First-principles data

When Ge2 Ni1 Pd3 Si2 in Pm, No. 6 is calculated with GGA-PBEsol, the shortest distance from Pd to its first shell of neighbours is 2.350 Å and the longest distance from Pd to its first shell of neighbours is 2.908 Å.
When C1 N1 Nb1 W1 in Pmm2, No. 25 ((010) plane strained biaxially by -1.5%) is calculated with GGA-PBEsol, the volume is 10.3 Å³ per atom.
When Re1 S4 Sn1 in P2/m, No. 10 (at p = 4 GPa) is calculated with r²SCAN+rVV10, the volume is 18.7 Å³ per atom.
We ran GGA-PBEsol on N2 Ta1 W1 in P3m1, No. 156 ((0001) plane strained biaxially by -0.8%) and found that its density of states within about 0.2 eV of the Fermi level is 0.624 states/eV per atom, its energy relative to the unstrained cell is 1.568 meV/atom and its mean in-plane stress, positive in tension is -2.511 GPa.
When Pt1 S4 Sn1 in C2/m, No. 12 ((001)-plane biaxial strain: +3%, cell clamped out of plane) is calculated with GW (G0W0 from PBE), the theoretical band gap is 1.43 eV.
When C1 Nb1 Si1 Zr1 in R3m, No. 160 is calculated with PET-OMat-S (machine-learned potential), the volume is 15.3 Å³ per atom.
We ran AM05 on ordered Hf0.5Zr0.5Se2 in I-4m2, No. 119 and found that its volume is 25.7 Å³ per atom.
When Ga1 S1 in R3m, No. 160 is calculated with PBE+D3(BJ), the density is 3.950 g/cm³, the mean distance to the nearest neighbour is 2.341 Å, the lattice constant a is 3.588 Å, the lattice constant c is 23.02 Å and the mean distance from the S site to its 3 nearest neighbours is 2.341 Å. When it is measured, a = 3.601, c = 23.38 Å (3-layer polytype, powder, X-ray diffraction). When Ga1 S1 (hexagonal, P63/mmc) is measured, the density is 3.75 g/cm³.
When 3R-WS2 ((0001) plane strained biaxially by -2.25%) is calculated with DFT-LDA, the hole mass (harmonic mean over directions) is 0.732 m_e. Measurements on WS2 (single layer, P63/mmc) find a hole mass of 0.4 m_e (monolayer, film, 110 K, ARPES).
We ran SevenNet-0 (machine-learned potential) on MgZnO2 in P-4m2 and found that its lowest optical phonon at the zone centre (negative if imaginary) is 181.1 cm⁻¹.
We ran GGA-PBE on Al3 N1 Sb2 in P3m1, No. 156 ((0001) plane strained biaxially by -3.6%) (remark: doubtful) and found that its density of states at the Fermi level is 0.422 states/eV per atom and its energy relative to the unstrained cell is 15.43 meV/atom.
When 2H-MoTe2 in P63/mmc, No. 194 (at p = 1 GPa) is calculated with rev-vdW-DF2, the theoretical band gap is 0.57 eV. When MoTe2 (P63/mmc) at ambient pressure is measured, the band gap is 1.0 eV (indirect, bulk).
We ran HSE06@PBE on ordered In0.75Ga0.25P in Amm2, No. 38 ((001) plane strained biaxially by -1.5%) and found that its theoretical smallest direct gap is 1.358 eV. Measurements on In0.75Ga0.25P (P63mc) find a band gap of 1.6 eV (nanostructure, 10 K, photoluminescence assigned to band-to-band emission).
When SrPbRu2O6 in I-42m (+1.6% biaxial strain in the (100) plane) is calculated with GGA-PBE, the net magnetic moment is 0.36 μB per atom.
When Ta2Nb3N5 in R-3m (at 20 GPa) is calculated with GGA-PBE, the lattice constant a is 3.071 Å, the lattice constant c is 37.52 Å, the density is 11.55 g/cm³, the mean distance to the nearest neighbour is 2.161 Å, the shortest distance from Nb to its first shell of neighbours is 2.174 Å and the longest distance from Nb to its first shell of neighbours is 2.191 Å.
When Br2 Mg1 in P42/mnm, No. 136 is calculated with GGA-PBEsol, the density is 3.880 g/cm³, the mean distance to the nearest neighbour is 2.635 Å, the lattice constant a is 6.341 Å, the lattice constant c is 3.920 Å and the mean distance from the Br site to its 3 nearest neighbours is 2.664 Å. Experiment gives Br2 Mg1 (P-3m1) a density of 3.72 g/cm³ (given as specific gravity).